Q: What does MACE-MPA-0 (machine-learned potential) give for Al4PAs2Sb (Pmm2)?
A: The volume per atom is 24 Å³/atom.

Task: estimate the SevenNet-0 (machine-learned potential) result for monoclinic La2Y2N3F3 (Pm) (+0.8% [001] uniaxial strain).
Answer: volume per atom 17 Å³/atom

Q: What does Stillinger-Weber (force field) give for tetragonal ordered Cd0.2Hg0.8Te (I-4m2)?
A: The volume per atom is 34 Å³/atom.

Q: What does GFN1-xTB (tight binding) give for In2Al3P4As (R3m)?
A: The volume per atom is 23 Å³/atom.

Q: What does PBE give for tetragonal BiSb (P4/mmm)?
A: The volume per atom is 33 Å³/atom.

Task: estimate the PBE result for Sn3C2Ge (P3m1) (at 4 GPa).
Answer: volume per atom 19 Å³/atom

Task: estimate the GFN1-xTB (tight binding) result for monoclinic GeSi2N4 (Pm) (under an applied pressure of 20 GPa).
Answer: volume per atom 10 Å³/atom

Q: What does MACE-MPA-0 (machine-learned potential) give for orthorhombic ordered Zr0.5Ti0.5Si2 (Amm2) (-3.6% isotropic strain within the (100) plane)?
A: The volume per atom is 15 Å³/atom.

Task: estimate the SevenNet-l3i5 (machine-learned potential) result for Co3Fe (Pm-3m).
Answer: volume per atom 11 Å³/atom

Task: estimate the MACE-MPA-0 (machine-learned potential) result for trigonal Mg6SeTe5 (P3m1).
Answer: volume per atom 33 Å³/atom

Task: estimate the PBE+U result for orthorhombic ordered Ba0.75Ca0.25VO3 (Pmmm).
Answer: volume per atom 12 Å³/atom

Task: estimate the PET-OMat-S (machine-learned potential) result for MnTi2PbO6 (R3).
Answer: volume per atom 12 Å³/atom

Q: What does LDA give for CsCl-type AuZn (under an applied pressure of 10 GPa)?
A: The volume per atom is 14 Å³/atom.
Experiment gives AuZn (Pm-3m) at ambient pressure a volume of 15.48 Å³/atom (diffraction).

Task: estimate the PET-OMAD-S (machine-learned potential) result for tetragonal TaVS5 (I4mm) (under an applied pressure of 1 GPa).
Answer: volume per atom 30 Å³/atom

Task: estimate the PET-MAD-S 1.6+D3(BJ) (machine-learned potential) result for trigonal ordered W0.5Mo0.5O2 (P-3m1).
Answer: volume per atom 12 Å³/atom

Task: estimate the PBEsol result for tetragonal ordered PbZr0.5Ti0.5O3 (P4mm) (-1.2% isotropic strain within the (110) plane).
Answer: volume per atom 13 Å³/atom

Task: estimate the EAM (force field) result for orthorhombic Fe3CoPdNi (Amm2).
Answer: volume per atom 12 Å³/atom

Task: estimate the PBEsol result for Ga2Ru (P4/mmm).
Answer: volume per atom 17 Å³/atom

Task: estimate the MACE-MPA-0 (machine-learned potential) result for monoclinic Cd3In2SiO8 (Cm).
Answer: volume per atom 14 Å³/atom

Task: estimate the PBEsol result for rhombohedral Mg2TiSiO6 (R3).
Answer: volume per atom 9 Å³/atom

Task: estimate the r2SCAN result for trigonal Ti3Ta3Al2C4 (P3m1).
Answer: volume per atom 13 Å³/atom

Task: estimate the EAM (force field) result for tetragonal CuAl3 (P4/mmm).
Answer: volume per atom 16 Å³/atom

Q: What does LDA give for LaAgPbSb (P4/nmm) (+4.5% biaxial strain in the (110) plane)?
A: The volume per atom is 27 Å³/atom.

Q: What does BLYP give for cubic CuGaC (F-43m)?
A: The volume per atom is 12 Å³/atom.

Task: estimate the PBEsol result for Pt2Ga3 (P-3m1).
Answer: volume per atom 16 Å³/atom
Experimentally, it has a volume of 15.95 Å³/atom (diffraction).

Q: What does PBE give for orthorhombic RbTeSeO6 (Imma)?
A: The volume per atom is 15 Å³/atom.

Task: estimate the PBE result for orthorhombic Hf2TiMoSi4 (Pmmm).
Answer: volume per atom 16 Å³/atom

Q: What does PBE+D3(BJ) give for trigonal HfSSe (P3m1) (-3% isotropic strain within the (0001) plane)?
A: The volume per atom is 22 Å³/atom.

Task: estimate the optB88-vdW result for LuTaO4 (P-4m2) (at 4.5 GPa).
Answer: volume per atom 11 Å³/atom
Experimentally, LuTaO4 (P2/c) at ambient pressure has a volume of 11.92 Å³/atom (diffraction).

Q: What does PET-OMat-S (machine-learned potential) give for rhombohedral ordered Si0.5Sn0.5 (R-3m)?
A: The volume per atom is 28 Å³/atom.

Task: estimate the PBE result for monoclinic ordered Sn0.5Si1.5GeC (Cm) (+1% isotropic strain within the (010) plane).
Answer: volume per atom 17 Å³/atom

Q: What does rigid-ion Morse (force field) give for BaGeSi3O9 (P-6c2)?
A: The volume per atom is 13 Å³/atom.